First-principles data

According to PET-MAD-S 1.6 (machine-learned potential), a hafnium dopant on a scandium site (site 3 of 3) in Y<sub>2</sub>Sc<sub>3</sub>In<sub>2</sub>N<sub>7</sub> (No. 160) (1 out of 9) has a substitution energy E<sub>sub</sub> of -0.30 eV. At the PBEsol+SOC level, Ga<sub>8</sub>Al<sub>3</sub> (100) (No. 12) (thickness t = 4.3 Å) (remark: doubtful) shows a vacuum work function of 4.46 eV. According to r2SCAN+SOC, CoNi<sub>5</sub> (No. 123) has a N(E) within ~0.2 eV of E<sub>F</sub> of 1.070 states/eV per atom, a largest on-site spin moment of 1.916 μB and a magnitude of the largest atomic orbital magnetic moment of 0.068 μB. According to PBEsol, orthorhombic AgInS<sub>2</sub> (100) (thickness t = 10.5 Å) has a calculated E<sub>g</sub> (direct) of 0.815 eV. In the lab, bulk AgInS2 (Pna21) shows a band gap of 2.01 eV (10 K, photoluminescence). At the HSE06 level, P substituting for O (site 3 of 3) in NaCr3O8 (C2/m) (1 in 24) shows a calculated largest eigenvalue gap in the neighborhood of the Fermi level of 1.815 eV, a calculated occupied-unoccupied gap of 1.815 eV, a net spin magnetization integrated over the cell of 10 μB and a largest on-site spin moment of 2.582 μB. At the MACE-MPA-0 (machine-learned potential) level, Ru<sub>2</sub>Co<sub>4</sub>PtGeSi<sub>4</sub> (No. 107) shows a shear modulus (VRH average) of 70.99 GPa, an E<sub>VRH</sub> of 191.0 GPa, a highest Γ-point phonon frequency of the simulation cell of 365.9 1/cm, a formation energy referenced to the P4mm phases of RuCo<sub>2</sub>GeSi<sub>2</sub> and RuCo<sub>2</sub>PtSi<sub>2</sub> of -38.73 meV atom⁻¹, a Poisson's ratio (Hill) of 0.345 and a polycrystalline longitudinal sound velocity of 5.637 km/s. According to SCAN, a tin dopant on an iridium site in NaMgIrH<sub>6</sub> (No. 216) (1 out of 4) (remark: doubtful: it includes the strain energy of another functional's geometry) has a substitution energy E<sub>sub</sub> of 7.28 eV. According to HISS, an iodine dopant on a chlorine site (next to 2 Cd and 2 Sr) in SrPbCdO<sub>2</sub>Cl<sub>2</sub> (No. 8) (1 out of 8) has a calculated largest eigenvalue gap in the neighborhood of the Fermi level of 4.446 eV and a calculated occupied-unoccupied gap of 4.446 eV. According to DD-RSH-CAM, a neutral vacant cadmium site (site 1 of 3) in MgCd<sub>3</sub>S<sub>3</sub>Se (No. 6) (periodic cell with 32 atoms) has a calculated occupied-unoccupied gap of 0.000 eV and a largest on-site spin moment of 0.452 μB. At the r2SCAN level, a neutral lanthanum interstitial in La<sub>2</sub>Pt<sub>3</sub>AuAl<sub>4</sub> (No. 115) (40 atoms per supercell, pure elements as reference) shows a ΔE<sub>f</sub> of 1.92 eV. At the r2SCAN level, a chlorine dopant on a polonium site in Fr<sub>5</sub>CuO<sub>2</sub>Po (No. 123) (1 out of 4) (remark: doubtful: the moment doesn't fit the electron count, so bands are partly filled on this k-mesh) shows a net spin magnetization integrated over the cell of 0.751 μB and a largest on-site spin moment of 0.005 μB. According to BEEF-vdW, the (001) surface of NbNiSi (Pnma) (10.5 Å film) has a N(E) within ~0.2 eV of E<sub>F</sub> of 0.803 states/eV per atom.